First-principles data

compound & symmetry & system & theory & remark & result & experiment \\
\hline
Co3O4 & Fd-3m & - & HSE06 & the highest of several & longitudinal optical phonon frequency at the Γ point 745 cm^-1 & - \\
A15 triniobium germanide & Pm$\bar{3}$n, #223 & - & MS2 & - & cell volume per atom 17 Å³/atom & volume 17.25 Å³/atom (diffraction) \\
Sn$_{4}$As$_{3}$ & R$\bar{3}$m, #166 & - & PBEsol & - & formation energy per atom -0.1 eV atom⁻¹ & - \\
wolframite-type manganese(II) molybdate & - & - & revPBE & - & calculated band gap 1.0 eV & - \\
cubic Laves phase NbCr$_{2}$ & - & - & r2SCANh & - & lattice constant a 6.890 Å & a = 6.991 Å (polycrystal, powder X-ray diffraction) \\
HfAu$_{3}$ & Pmmn, #59 & - & HSE06+D3 & - & formation energy per atom -0.5 eV atom⁻¹ & - \\
Ba5Nb4O15 & P-3m1 & - & HSE06 & - & calculated band gap 4.2 eV & optical gap 3.91 eV (at an unstated temperature, from the onset of diffuse reflectance, on a powder) \\
L12 Fe$_{3}$Pt & - & - & PBE & - & cell volume per atom 13 Å³/atom & volume 12.97 Å³/atom (diffraction) \\
alpha-beryllium dibromide & - & - & vdW-DF3-opt2 & - & formation energy per atom -1.0 eV atom⁻¹ & formation enthalpy -84.5 kcal/mol (298 K) \\
MnP-type chromium monoarsenide & - & - & r2SCANh & - & formation energy per atom -0.4 eV atom⁻¹ & - \\
rock-salt rubidium chloride & Fm$\bar{3}$m, #225 & structure relaxed with r2SCAN+rVV10 & QSGW & - & calculated lowest direct bandgap 9.60 eV & band gap 8.2 eV (rocksalt, 80 K, direct, Γ15(3/2)-Γ1 interband threshold, optical absorption) \\
antifluorite potassium monoxide & Fm$\bar{3}$m, #225 & - & PET-OMat (a learned potential that was trained on PBE), at its own relaxed structure and not DFT's & - & formation energy per atom -1.0 eV atom⁻¹ & formation enthalpy -86.4 kcal/mol (anti-fluorite, 298 K) \\
NaBa$_{4}$Sb$_{3}$O$_{12}$ & Im$\bar{3}$m, #229 & - & PBE+D3 & - & formation energy per atom -2.2 eV atom⁻¹ & - \\
romarchite (stannous oxide) & - & - & rev-vdW-DF2 & - & formation energy per atom -1.4 eV atom⁻¹ & formation enthalpy -280.71 kJ/mol (tetragonal, 298 K) \\
chalcopyrite copper iron disulfide & - & - & MS2 & - & sound velocity, longitudinal 5.18 km s⁻¹; transverse acoustic velocity 2.38 km s⁻¹; θ$_{D}$ 304 K & longitudinal speed of sound 4.72 km/s (tetragonal chalcopyrite, ceramic, 300 K, ultrasonic 5 MHz transducer), transverse speed of sound 2.536 km/s (tetragonal chalcopyrite, ceramic, 300 K, ultrasonic 5 MHz transducer), Debye temperature 319 K (tetragonal chalcopyrite, ceramic, 300 K, from elastic constants, derived from ultrasonic sound velocities) \\
LiBa$_{4}$Ta$_{3}$O$_{12}$ & P6$_{3}$mc, #186 & - & B3LYP & of the electrons alone, at long wavelengths & real part of the refractive index 2.02; birefringence 0.0625 & - \\
wurtzite CdSe & P63mc & - & PBE+D3 & without LO-TO splitting & maximum zone-center phonon frequency (no LO-TO splitting) 185 cm^-1 & - \\
potassium metal & Im$\bar{3}$m, #229 & - & PBE+D3 & - & C$_{33}$ 4.8 GPa; C$_{44}$ 3.1 GPa; C$_{66}$ 3.1 GPa & C44 1.9 GPa (bcc, 298 K) \\
Mg10Si3O14(OH)4 & Pnn2 & - & vdW-DF2 & - & compression modulus 132 GPa & Mg10Si3O14(OH)4 (superhydrous phase B, Pnnm): bulk modulus 132.2 GPa (300 K, Birch-Murnaghan fit, pressure derivative fixed at 5.8, in situ X-ray diffraction) \\
halite (table salt) & - & - & r2SCAN, Reuss's bound at 300 K & - & compression modulus 24 GPa & bulk modulus 25 GPa (rocksalt, adiabatic) \\
wurtzite magnesium telluride & - & structure relaxed with r2SCAN+rVV10 & QSGW with the vertex & - & calculated lowest direct bandgap 4.13 eV & band gap 3.49 eV (β, wurtzite, direct) \\
alpha-hafnium metal & - & - & HSE06+D3 & - & C$_{33}$ 226 GPa; C$_{44}$ 78.3 GPa; C$_{66}$ 73.6 GPa & C33 196.9 GPa (single crystal, 298 K), C44 55.7 GPa (single crystal, 300 K), C66 52 GPa (single crystal, 298 K) \\
tetragonal bismuthyl iodide & - & - & LDA & the highest polar mode's & TO phonon wavenumber at the Brillouin zone centre 440 cm^-1 & - \\
CaTi2O4-type magnesium chromite & - & - & PBE+D3 & in its own antiferromagnetic order & magnetic moment per atom 0.0 μ_B/atom & - \\